## ReMoSe4, 2D slab
PBEsol results
WF: 4.36 eV

## MgZn2O3 in P63mc
PBEsol results
theoretical Eg^dir: 1.293 eV
experiment: MgZn2O3 (alloy, P63mc): band gap = 3.99 eV (film, optical transmission)

## SnSeTe, 2D slab
PBEsol results
WF: 5.29 eV

## Pb5C3Ge2 in R3m
PET-OMAD-S (machine-learned potential) results
wavenumber of the lowest-lying optical phonon at the Brillouin zone centre (negative if imaginary): 22.32 cm^-1

## ordered Al0.5In0.5N in P4/mmm
PBEsol results
V/N: 10.7 Å3/atom

## ordered AlAs0.875Sb0.125 in Pmm2
PBE results
electron effective mass m*: 0.25 m_0

## VTiC2 in P4/mmm
r2SCAN results
formation energy per atom: -0.79 eV per atom

## LiLaHfTiO6 in F-43m
SevenNet-l3i5 (machine-learned potential) results
wavenumber of the lowest-lying optical phonon at the Brillouin zone centre (negative if imaginary): -212.4 cm^-1

## Sr2ZrHfO6 in P4/mmm
LDA results
remark: doubtful: it includes the strain energy of another functional's geometry
formation energy per atom: -3.79 eV per atom

## zinc blende InSb, +3% (001) biaxial strain, out-of-plane dimension fixed
PET-OMat-S (machine-learned potential) results
remark: without LO-TO splitting
highest-frequency Γ mode without LO–TO splitting: 148 cm^-1
experiment: unstrained InSb (zinc blende, F-43m): highest zone-centre phonon = 180 cm⁻¹ (Raman spectroscopy)

## ordered Ba0.25Ca0.75O in C2/m, -1.5% isotropic strain within the (010) plane
HSE06@PBE results
theoretical electronic band gap: 4.67 eV

## Ba3O2Se in P-3m1, cell parameters taken from Sr3O2Se
r2SCAN results
average nearest-neighbour interatomic distance: 2.713 Å
average of the 6 shortest interatomic distances from the Ba site: 2.777 Å

## SnWO5 in Pm, -1% isotropic strain within the (001) plane
PBEsol results
theoretical Eg^dir: 1.011 eV

## NaLiCrO4 in Cmcm
optB88-vdW results
electron effective mass m*: 5.14 m_0

## LaAl2BiO6 in R32
MACE-MPA-0 (machine-learned potential) results
V/N: 11.2 Å3/atom

## Y2O3 in P6/mmm
LDA results
theoretical Eg^dir: 2.034 eV
experiment: Y2O3 (cubic, Ia-3): band gap = 5.6 eV